Simulation summary

- Cu2Ca3 (P4/mbm), Pt-on-Cu substitution, 1 in 12: HSE06 electronic density of states near the Fermi level (within about 0.4 eV) 0.548 states/eV per atom
- CaNbB4 (P6/mmm), (11-20) surface, 7.7 Å film: HSE12s theoretical electronic band gap 0.00 eV
- Ta4Zr2C5Si (Pm), Nb-on-Ta substitution (6-fold site), 1 in 8: SevenNet-l3i5 (machine-learned potential) energy of substitution 0.15 eV
- HgPb2S3 (C2/m), (1 0 0) slab, 12.0 Å film: LDA (remark: doubtful: it includes the strain energy of another functional's geometry) surface energy 0.37 J m-2
- Na4OBr2 (I4/mmm): WC average volume per atom 21.6 Å³/atom; vs expt.: volume = 21.77 Å³/atom (diffraction)
- Ge3SiC (Cm), (010) surface, 3.7 Å film: PBEsol electron affinity (EA) 4.30 eV
- Cu2AgAu2Pd2 (C2/m), (0 0 1) slab, 11.8 Å film: PBEsol E_vac − EF 4.88 eV
- orthorhombic antiperovskite Ba3GeO, (0 0 1) slab, 7.4 Å film: r2SCAN+D3(BJ) surface energy 0.51 J m-2
- SnTaO3 (C2): PBEsol Voigt–Reuss–Hill shear modulus 32.84 GPa, Young's modulus E in the Hill approximation 84.38 GPa, Voigt-Reuss-Hill Poisson ratio ν_VRH 0.285, polycrystalline P-wave velocity 3.973 km s⁻¹, transverse sound velocity vt of the polycrystalline aggregate 2.180 km s⁻¹, elastic Debye temperature θD 283.0 K
- MoB (C2/c), Zr substituting for Mo, 1 in 14: optB86b-vdW (remark: doubtful: it includes the strain energy of another functional's geometry) energy of substitution -0.62 eV
- MoReSn2S8 (P1), Sb substituting for Sn (site 1 of 2), 1 in 6: OFR2 electronic density of states near the Fermi level (within about 0.4 eV) 0.320 states/eV per atom
- Lu2Ba3O6 (I4/mmm), (1 0 1) slab, 8.4 Å film: MACE-MPA-0+D3(BJ) (machine-learned potential) surface energy 0.89 J m-2
- ordered GeSe0.5Te0.5 (R3m): MACE-MPA-0 (machine-learned potential) bulk modulus B0 30 GPa; vs expt.: GeSe0.5Te0.5 (alloy, R3m): bulk modulus = 43 GPa (synchrotron powder XRD in a diamond anvil cell)
- Sr2CN2F2 (P-3m1), (11-20) slab, 10.0 Å film: PBEsol electron affinity (EA) 1.18 eV
- MgHg3ZnTe5 (Cm), neutral Hg vacancy (site 1 of 3), 30-atom cell, from the pure elements: r2SCAN+rVV10 formation energy E_f 1.49 eV
- BiInO2 (R-3m), (11-20) slab, 8.4 Å film: r2SCAN+D3(BJ)-ATM E_vac − EF 3.86 eV
- Pb5S2I6 (C2/m): vdW-DF-cx conduction-band effective mass 0.43 m_e
- SnIn2Ag5 (Pmmm), neutral Ag vacancy defect (site 2 of 4), 32-atom cell: LDA (remark: doubtful: the k-mesh, or the interpolation on it, may be too coarse) electronic density of states near the Fermi level (within about 0.4 eV) 0.336 states/eV per atom
- AgNiS4 (P2/c), neutral antisite S on the Ni sublattice, 24-atom cell: HSE06 electronic density of states near the Fermi level (within about 0.4 eV) 0.385 states/eV per atom
- MnSrTeO6 (P312), (11-20) slab, 10.2 Å film: r2SCAN+rVV10 (remark: doubtful: it includes the strain energy of another functional's geometry) surface energy 1.48 J m-2
- W3Nb4C3N4 (P3m1): OFR2 (remark: doubtful: it includes the strain energy of another functional's geometry) formation energy -0.79 eV per atom
- Sn4Cu2Au, film, in (0001) orientation,, about 9 Å thick (on the ordered crystal's own axes), with Bi for the outermost Sn: HSE06 theoretical electronic band gap 0.00 eV
- Ni3Cr3C2N2 (Cm): PBEsol reflectance (589 nm) 57.07 %, refractive index at 589 nm 3.659, optical extinction coefficient at a wavelength of 589 nm 3.519, refractive index at 193 nm 1.780, optical extinction coefficient at a wavelength of 193 nm 2.078
- TiTa3P4 (C2): PBEsol formation energy -1.04 eV per atom
- CoK2CsO2 (I4/mmm), Rb-on-Cs substitution, 1 in 5: mBEEF (remark: doubtful: it includes the strain energy of another functional's geometry) energy of substitution 0.02 eV
- PtCoHf6 (Pm-3): LDA theoretical electronic band gap 0.00 eV
- CuCo2Ru (I-4m2): PBEsol (remark: doubtful; without LO-TO splitting) highest-frequency Γ mode without LO–TO splitting 280 1/cm
- Ta2NbTi5C6 (Amm2): r2SCAN mean Nb–neighbor distance (5 nearest neighbors) 2.190 Å
- AuRb3Br2 (Immm): r2SCAN Voigt–Reuss–Hill shear modulus 6.49 GPa, Young's modulus E in the Hill approximation 16.71 GPa, Voigt-Reuss-Hill Poisson ratio ν_VRH 0.287, polycrystalline P-wave velocity 2.313 km s⁻¹, transverse sound velocity vt of the polycrystalline aggregate 1.264 km s⁻¹, elastic Debye temperature θD 121.0 K
- TiRu2PbO6 (R3), Bi-on-Pb substitution, 1 in 4: r2SCAN electronic density of states near the Fermi level (within about 0.4 eV) 0.392 states/eV per atom, degree of spin polarisation around EF -71.35 %, total spin magnetic moment of the cell 7 μB, max. atomic spin moment ms 0.727 μB
- Sr2HgAsSb (Cmc21), (100) surface, 9.2 Å film: TASK electron affinity (EA) 2.14 eV
- ScPdGa4 (P21/m), Hg substituting for Ga (10-fold site), 1 in 16: r2SCAN a 4.142 Å, b 6.654 Å, c-axis lattice parameter 7.793 Å, mean distance between the dopant and its 10 nearest neighbours 2.943 Å, ΔV/V (per-atom volumes) 1.400 %